Simulation summary

Formula & Symmetry & Case & Theory & Remark & Result & expt. \\
\hline
ordered In$_{0.5}$Al$_{0.5}$Sb & Cm & - & MACE-MPA-0 (machine-learned potential) & - & volume 26 Å³/atom & - \\
YScAl$_2$N$_4$ & R$\bar{3}$m & - & WC & - & calculated band gap 0.2 eV & - \\
GaB$_4$P$_5$ & Cm & - & GFN1-xTB (tight binding) & - & hole mass (harmonic mean over directions) 0.246 m_e & - \\
Hf$_2$MoRu$_3$Si$_3$ & Amm2 & - & rev-vdW-DF2 & - & formation energy -0.7 eV/atom & - \\
InTe & R3m & - & PBE+D3(BJ) & without LO-TO splitting & highest zone-center phonon 201 cm-1 & - \\
ThPt$_3$ & Pm$\bar{3}$m & - & DFT-PBEsol & - & formation energy -1.1 eV/atom & - \\
ordered Sn$_{0.0625}$Ge$_{0.5625}$Si$_{0.375}$ & P3m1 & +0.5% uniaxial strain along [0001] & DFT-PBE & - & energy relative to the unstrained cell 0.246 meV/atom; uniaxial stress, positive in tension 0.650 GPa & - \\
AlN & F$\bar{4}$3m & - & PET-OMAD-S (machine-learned potential) & - & volume 10 Å³/atom & AlN (P63mc): volume = 10.43 Å³/atom (diffraction) \\
MoTe2 & - & sheet, -1.6% biaxial strain in its plane & DFT-PBEsol & - & density of states within about 0.2 eV of the Fermi level 0.271 states/eV per atom; energy relative to the unstrained cell 8.092 meV/atom; mean in-plane stress, positive in tension -2.223 N/m & - \\
BaS & Fm$\bar{3}$m & on the lattice of PbS & MACE-MPA-0 (machine-learned potential) & without LO-TO splitting & highest zone-center phonon 202 cm-1 & unstrained BaS (NaCl type, Fm-3m): zone-centre TO phonon = 158 cm⁻¹ \\
Co$_2$PdNiGe$_4$ & Pm & +2% uniaxial strain along [010] & DFT-PBEsol & - & lattice constant a 5.276 Å; lattice constant b 3.471 Å; lattice constant c 5.964 Å; density 8.721 g/cm³; mean distance to the nearest neighbour 2.349 Å; shortest distance from Ni to its first shell of neighbours 2.360 Å & - \\
ordered In$_{0.75}$Ga$_{0.25}$Se & Cm & +3.6% uniaxial strain along [010], other dimensions held & PBE+D3(BJ) & without LO-TO splitting & highest zone-center phonon 245 cm-1 & - \\